r2SCAN+U gives YBi$_2$MnO$_6$ (space group P1) a bulk modulus of 70 GPa. r2SCAN gives Mg4Rh2In5 (space group P2/m) an elastic constant (C44) of 22.3 GPa, an elastic constant (C55) of 18.9 GPa, an elastic constant (C66) of 16.3 GPa, an elastic constant (C15) of -11.2 GPa, an elastic constant (C25) of 11.3 GPa and an elastic constant (C35) of -3.1 GPa. r2SCAN predicts that NaPuBe$_2$H$_8$ (space group P-3) has a states at the Fermi level of 0.031 per eV per atom. r2SCAN+rVV10 shifted to the HSE06 gap predicts that KNaRuCl$_6$ (space group P-31c) has a refractive index at 589 nm (across c) of 1.76 and a refractive index at 589 nm (along c) of 1.75. r2SCAN predicts that TlHgGaF$_6$ (space group P312) has a hole mass (in the ab plane) of 1.8 m_e and a hole mass (along c) of 1.3 m_e. r2SCAN+rVV10 shifted to the HSE06 gap predicts that BaBiCuTe$_3$ (space group P2$_1$/m) has a refractive index at 589 nm (at 26° from a) of 3.77, a refractive index at 589 nm (along b) of 4.12 and a refractive index at 589 nm (at 39° from c) of 4.46. r2SCAN+rVV10 predicts that KAgZnS$_2$ (space group Cmme) has an energy above hull of 32 meV/atom, a cohesive energy of 3.24 eV/atom and a density of 3.90 g/cm³. r2SCAN predicts that Y$_2$MnGa$_8$ (space group P4/mmm) has an electrons per atom (filled shells, Y 4d) of 2.4, a band centre from the Fermi level (filled shells, Y 4d) of -2.72 eV, an electrons per atom (filled shells, Mn 3d) of 5.8, a band centre from the Fermi level (filled shells, Mn 3d) of -2.37 eV, an electrons per atom (filled shells, Ga 4s) of 1.1 and a band centre from the Fermi level (filled shells, Ga 4s) of -6.22 eV. r2SCAN gives RuRh$_2$Zn (space group P4/mmm) a mean Bader charge (Ru) of 0.21 e, a mean Bader charge (Rh) of -0.29 e and a mean Bader charge (Zn) of 0.37 e. r2SCAN+rVV10 predicts that C$_{18}$H$_{22}$N$_4$O$_6$ (space group P-1) has a bulk over shear modulus of 2.44, a longitudinal sound speed of 3.93 km/s, a transverse sound speed of 2.02 km/s, a mean sound speed of 2.27 km/s, a Debye temperature of 329 K and a minimum lattice thermal conductivity of 1.1 W/(m K). r2SCAN gives BaCuSn$_2$ (space group Cmmm) an interband ε2 (0.5 eV) of 61, an interband ε2 (0.75 eV) of 27, an interband ε2 (1 eV) of 18, an interband ε2 (1.25 eV) of 13, an interband ε2 (1.5 eV) of 13 and an interband ε2 (2 eV) of 14. r2SCAN+rVV10 predicts that Cs3PuSb2Te6 (space group C2/m) has a band centre from the valence band top (filled shells, Sb 5s) of -8.30 eV, an electrons per atom (filled shells, Sb 5p) of 2.6, an electrons per atom (filled shells, Te 5s) of 1.8, a band centre from the valence band top (filled shells, Te 5s) of -10.37 eV, an electrons per atom (filled shells, Te 5p) of 4.6 and a band centre from the valence band top (filled shells, Te 5p) of -1.75 eV. r2SCAN+rVV10 predicts that the 119Sn Mössbauer spectrum of AuSn2Te (space group R-3m) has an isomer shift against CaSnO3 or SnO2 (Sn) of 2.67 mm/s, a quadrupole splitting (Sn) of -0.27 mm/s, a field gradient Vzz (Sn) of 3.31 ×10²¹ V/m² and a field gradient's asymmetry (Sn) of 0.00. r2SCAN+rVV10 gives vanadyl trifluoride (space group Cm) a volume of 12.1 Å³ per atom. Experiment gives VOF3 (P21/c) a volume of 13.02 Å³/atom (183 K, diffraction). HSE06 gives PuVCl$_6$ (space group C2/m) a sizes of the largest moments within atomic spheres (Pu) of 4.67 μB and a sizes of the largest moments within atomic spheres (V) of 1.79 μB. r2SCAN+rVV10 predicts that Y$_6$Sn$_2$SbSe$_3$ (space group C2/m) has a permittivity at 633 nm (ε1) of 6.6 and a permittivity at 633 nm (ε2) of 11.